First-principles data

TaSi5Mo2Ru4 in I4/mmm by DFT-PBEsol => bulk modulus 261 GPa
SrLi4Sb2 in R-3m by DFT-PBEsol => elastic Debye temperature 309.6 K
PbMgSSe in P-4m2 by HISS+SOC => computed smallest direct gap 1.284 eV, hole mass (harmonic mean over directions) 0.474 m_e
L12 Rh3Ta by RPA@r2SCAN => formation energy -0.62 eV/atom
TiHfSe2Te2 in P2/m, ε_[010] = -2%, uniaxial by rVV10 => volume 26.9 Å³/atom
CsCl-type RuV, -3% biaxial strain parallel to (111) by HISS => density of states within about 0.2 eV of the Fermi level 0.847 states/eV per atom, mean Fermi velocity 5.334 10⁵ m/s, energy relative to the unstrained cell 7.891 meV/atom, mean in-plane stress, positive in tension -10.49 GPa
Al4RhRu3 in Cmmm by DFT-r2SCAN => resistivity at 300 K 8.5 μΩ cm
ordered Ba0.75Ca0.25S in Cmmm by DFT-r2SCAN => density 3.929 g/cm³, mean distance to the nearest neighbour 3.072 Å, lattice constant a 8.860 Å, lattice constant b 12.51 Å, lattice constant c 4.425 Å, mean distance from Ba to its 6 nearest neighbours 3.169 Å
Na3HF2 in Immm, ε_[001] = +0.8%, uniaxial by N12-SX => computed band gap 5.94 eV
RhPSe in P2_13, at a pressure of 10 GPa by DFT-HSE06 (remark: without LO-TO splitting) => highest zone-center phonon 437 cm-1
ZnInGaTe4 in I-4 by DFT-PBEsol (remark: doubtful) => static dielectric constant 14.0
half-Heusler lithium zinc antimonide by AM05 => lowest optical phonon at the zone centre (negative if imaginary) 151.7 cm⁻¹
AuRuHf2 in Fm-3m by DFT-HSE06 => formation energy -0.52 eV/atom
lanthanum oxide (La2O3) in Pbcn by DFT-r2SCAN => volume 17.2 Å³/atom [expt.: La2O3 (Ia-3): volume = 18.62 Å³/atom (diffraction)]
HfVCS in P-6m2 by DFT-HSE06 (remark: doubtful: it includes the strain energy of another functional's geometry) => formation energy -1.10 eV/atom
indium oxide (In2O3) in P6_3/mmc, at a pressure of 4 GPa by TPSS => computed smallest direct gap 1.207 eV [expt.: In2O3 (cubic, Ia-3) at ambient pressure: band gap = 2.8 eV]
Sn5GeS2Se2Te2 in Cm by DFT-HSE06 => formation energy -0.28 eV/atom
IrCa2 in Fm-3m by DFT-r2SCAN => bulk modulus 51 GPa
BiFePbSrO6 in F-43m by DFT-r2SCAN (remark: not the ground state; doubtful: the run may have ended in a false, metastable or unconverged electronic or spin state) => magnetic moment 0.31 μB/atom
Ti3W2C5 in P-6m2 by DFT-r2SCAN => density of states within about 0.2 eV of the Fermi level 0.514 states/eV per atom, spin polarisation near the Fermi level 28.14 %, largest spin moment on one atom 0.251 μB
Zn3CdSe2Te2 in Pm by DFT-HSE06 => formation energy -0.71 eV/atom
MgB2C2 in Pnnm, [010], [001] shear strain component = +3.6% by DFT-PBEsol => static dielectric constant 13.2
AgK3Br3I in Cm by PET-OMat-S (machine-learned potential) => shear modulus (Hill average) 5.94 GPa, Young's modulus (Hill average) 15.28 GPa, Poisson's ratio (Hill average) 0.285, longitudinal speed of sound in a polycrystal 2.474 km/s, transverse speed of sound in a polycrystal 1.357 km/s, elastic Debye temperature 133.9 K
InKCs2Br4 in P2/m by DFT (LDA) => mean electronic relative permittivity 3.176, long-wavelength refractive index (mean over directions) 1.782
B2Al4AsSb5 in P3m1, [0001], [1-100] shear strain component = +4.5% by TPSS => energy relative to the unstrained cell 4.859 meV/atom, shear stress 1.360 GPa
La2Mg in P4/mmm by DFT-PBEsol => density of states within about 0.4 eV of the Fermi level 1.208 states/eV per atom
InAg2SrGe in Imm2 by r2SCAN+SOC (remark: doubtful: it includes the strain energy of another functional's geometry) => formation energy -0.36 eV/atom
NiCo2Si3 in C2/m by rVV10 => density of states within about 0.2 eV of the Fermi level 0.584 states/eV per atom
RbIO3 in Pmn21 by DFT-PBEsol (remark: without LO-TO splitting) => highest zone-center phonon 764 cm-1
CuBiO2 in P6_3/mmc by PET-OMAD-S (machine-learned potential) => lowest optical phonon at the zone centre (negative if imaginary) 16.16 cm⁻¹
GaRh2BaAs in I4mm by PBEsol+DMFT => largest lasting moment of a d shell in the paramagnet 0.038 μB, largest instantaneous moment of a d shell 1.172 μB, mass enhancement of the quasiparticles 1.069
In2AgNiPd in P3m1, at a pressure of 4 GPa by PBEsol+DMFT => largest lasting moment of a d shell in the paramagnet 0.058 μB, largest instantaneous moment of a d shell 0.934 μB, mass enhancement of the quasiparticles 1.122